Simulation summary

Co1 Fe1 (Fd-3m); PBEsol; cell volume per atom 10.6 Å^3/atom [measured: Co1 Fe1 (Pm-3m): volume 11.66 Å³/atom (diffraction)]
cubic BaZrO3, (111) in-plane biaxial strain of -1%; PBEsol; cell volume per atom 14.4 Å^3/atom [measured: unstrained BaZrO3 (Pm-3m): volume 14.73 Å³/atom (diffraction)]
Hf2 S1 Se3 (P3m1); PBE+D3(BJ); cell volume per atom 23.5 Å^3/atom
Al1 In1 N3 Y1 (Imm2); rSCAN; cell volume per atom 11.9 Å^3/atom
Ba2YTaF12 (C222); PBEsol; cell volume per atom 15.3 Å^3/atom
Li1 Na2 Ni3 O6 (P-1); PET-OMat-S (machine-learned potential); cell volume per atom 9.7 Å^3/atom
Nd2 O6 Ti1 Zn1 (P4/mmm); PBEsol; cell volume per atom 11.6 Å^3/atom
In1 Ni3 (I4/mmm); PBEsol; cell volume per atom 12.5 Å^3/atom
rutile (TiO2), pressure: 4.5 GPa; PBE; cell volume per atom 10.5 Å^3/atom [measured: TiO2 (P42/mnm) at ambient pressure: volume 10.41 Å³/atom (diffraction)]
AuAg2 (I4/mmm); PBE; cell volume per atom 17.9 Å^3/atom
Al1 N4 Sc3 (R-3m), +2% axial strain in the [11-20] direction; PBEsol; cell volume per atom 10.6 Å^3/atom
Ge1 Se2 (P-3m1); optB88-vdW; cell volume per atom 24.0 Å^3/atom
Mo1 S2 Te2 V1 (P3m1), +1.5% axial strain in the [1-100] direction; PBE+D3(BJ); cell volume per atom 20.6 Å^3/atom
tetragonal SrC2 (I4/mmm); PBE; cell volume per atom 19.3 Å^3/atom [measured: volume 19.09 Å³/atom (diffraction)]
Al1 Ga1 In1 P3 (Cm), (100) in-plane biaxial strain of +1.5%; PBE; cell volume per atom 23.0 Å^3/atom
Li2Sn (Fm-3m); PBEsol; cell volume per atom 22.8 Å^3/atom
Ge1 O8 Si3 (C2), pressure: 16 GPa; SevenNet-l3i5 (machine-learned potential); cell volume per atom 10.5 Å^3/atom
CaAgAs (P63/mmc), +2% uniaxial strain along [11-20]; SevenNet-l3i5 (machine-learned potential); cell volume per atom 23.0 Å^3/atom [measured: unstrained CaAgAs (P-62m): volume 21.32 Å³/atom (diffraction)]
Ge3 N8 Si3 (Pm), -0.5% axial strain in the [001] direction; MACE-MPA-0 (machine-learned potential); cell volume per atom 11.6 Å^3/atom
Ge1 O4 Sn1 (Cmmm); PBE; cell volume per atom 11.3 Å^3/atom
Ga1 N5 Sc4 (R3m); LDA; cell volume per atom 13.4 Å^3/atom
PbSi4C5 (R3m), +1.2% biaxial strain in the (0001) plane; PBE+D3; cell volume per atom 12.0 Å^3/atom
Cl4 K2 Pd1 (P4/mmm), (001) in-plane biaxial strain of +0.75%; SCAN; cell volume per atom 29.0 Å^3/atom [measured: unstrained Cl4 K2 Pd1 (P4/mmm): volume 28.77 Å³/atom (diffraction)]
wurtzite MgO (P63mc); PBE; cell volume per atom 12.1 Å^3/atom [measured: MgO (Fm-3m): volume 9.34 Å³/atom (diffraction)]
Ge2SiN4 (P21/m); PBE; cell volume per atom 12.1 Å^3/atom
C3 Ti4 (R3m), +1% axial strain in the [0001] direction; GFN1-xTB (tight binding); cell volume per atom 11.1 Å^3/atom
Cd1 S2 Zn1 (P3m1); PET-MAD-S 1.6+D3(BJ) (machine-learned potential); cell volume per atom 22.0 Å^3/atom
Cu3PSb (P-6m2), at 5 GPa; PET-OMat-S (machine-learned potential); cell volume per atom 17.9 Å^3/atom
Ge3 Si5 (P3m1); Tersoff (force field); cell volume per atom 21.0 Å^3/atom
Hf3GeO8 (P-43m), +1% biaxial strain in the (111) plane; PBE; cell volume per atom 10.9 Å^3/atom
ZrTiWSi6 (P2), -0.75% biaxial strain in the (001) plane; PBEsol; cell volume per atom 14.2 Å^3/atom
Ge2 Ru1 Si2 Zr1 (C2), -1% axial strain in the [010] direction; PBE; cell volume per atom 15.7 Å^3/atom